Computed values

scheelite-type SrZnF4 by r2SCAN+rVV10 -> volume 14.1 Å³ per atom [expt.: volume 14.42 Å³/atom (diffraction)]
Ni2GeTe (space group P3m1) by r²SCAN -> density 7.13 g/cm³, energy above competing phases 251 meV/atom, cohesive energy 3.87 eV/atom, states at Fermi level 0.52 per eV per atom